First-principles data

| Compound | Symmetry | Functional | Band gap E_g neglecting spin-orbit coupling (r2SCAN) [eV] | experimental value |
|---|---|---|---|---|
| O₂Si | P2₁/c, no. 14 | r2SCAN meta-GGA | 6.33 | O2Si (phase not stated): band gap 8.8 eV |
| In₂Se₅ | C2/c, no. 15 | r2SCAN meta-GGA | 1.38 | - |
| As₂CaO₆ | P6₃/mcm, no. 193 | r2SCAN meta-GGA | 4.43 | - |
| Cl₃ITl₄ | Cmmm, no. 65 | r2SCAN meta-GGA | 2.20 | - |
| AlKNa₂P₂ | Ibam, no. 72 | r2SCAN meta-GGA | 1.54 | - |
| bismuthinite (Bi2S3) | Pnma | r2SCAN meta-GGA | 1.63 | band gap 1.3 eV (orthorhombic) |
| HgS₃Zn₂ | Fdd2, no. 43 | r2SCAN meta-GGA | 1.46 | - |
| AcO₂ScSe | P4mm, no. 99 | r2SCAN meta-GGA | 2.98 | - |
| Hg₂O₄Si | Fddd, no. 70 | r2SCAN meta-GGA | 1.86 | - |
| CaHP | P2₁/m, no. 11 | r2SCAN meta-GGA | 0.84 | - |
| C₁₅H₂₁Br₃ | R3, no. 146 | r2SCAN meta-GGA | 3.73 | - |
| CHgN₂ | P2₁/c, no. 14 | r2SCAN meta-GGA | 2.23 | - |
| GaHPRb | P3m1, no. 156 | r2SCAN meta-GGA | 2.09 | - |
| KPSn | R3m, no. 160 | r2SCAN meta-GGA | 1.18 | - |
| Ba₅O₆Sr | C2/m, no. 12 | r2SCAN meta-GGA | 2.52 | - |
| C₁₂H₁₇NS₂ | P2₁, no. 4 | r2SCAN meta-GGA | 3.02 | - |